Computed values

Compound & Symmetry & Functional & Remark & Result & observed \\
\hline
Ta$_2$ScC$_3$ & I4/mmm, tetragonal & r²SCAN & - & N_C,p(E$_F$) 0.077 per eV per atom of any kind & - \\
Ni$_3$I$_2$O$_{12}$ & P-3, trigonal & r2SCAN+U & - & magnetic moment 0.0 μB/atom & - \\
PdNiLi$_2$F$_6$ & I4/mmm, tetragonal & r2SCAN+U & - & E$_f$ -2.2 eV per atom & - \\
KCo4O8 & R3m & r²SCAN & - & theoretical band gap 0.0 eV & - \\
Mn$_2$ZnO$_4$ & I4$_1$/amd, tetragonal & r²SCAN & - & mass per unit volume 5.28 g/cc; energy above the convex hull of competing phases -29 meV per atom; atomization energy per atom 4.75 eV per atom & density = 5.2 g/cm³ (hetaerolite) \\
WY$_2$Ba$_3$O$_9$ & P-3m1, trigonal & r²SCAN & - & B$_0$ 132 GPa & - \\
Cd$_3$B$_2$O$_4$F$_4$ & C2, monoclinic & HSE06 & - & theoretical smallest direct band-gap energy E$_g$,dir 4.70 eV & - \\
PbSmCa$_2$N & P4/mmm, tetragonal & PBE & 4f moments left out & magnetic moment 0.0 μB/atom & - \\
Cs2Zn3TeS3 & Cc & r2SCAN+rVV10 & - & E$_f$ -1.1 eV per atom & - \\
PtI$_4$ & I4$_1$/a, tetragonal & r2SCAN+rVV10 & - & V/N 36 A^3/atom & PtI4 (Pbca): volume = 34.80 Å³/atom (diffraction) \\
β-AlNaO$_2$ & - & PBE & - & magnetic moment 0.0 μB/atom & - \\
MoHgNa$_2$F$_4$ & I4/mmm, tetragonal & HSE06 & - & theoretical band gap 1.7 eV & - \\
KOH·5H$_2$O & Cmm2, orthorhombic & r2SCAN+rVV10 & - & V/N 7 A^3/atom & - \\
OsFeTiSi & F-43m, cubic & r²SCAN & - & magnetic moment 0.0 μB/atom & - \\
MnNb$_3$P$_4$ & P-3m1, trigonal & r²SCAN & - & mass per unit volume 6.05 g/cc; energy above the convex hull of competing phases 28 meV per atom; atomization energy per atom 5.45 eV per atom; density of states at the Fermi level 0.38 per eV per atom & - \\
CsAlTiO4 & F-43m & r2SCANh & - & theoretical band gap 5.9 eV & - \\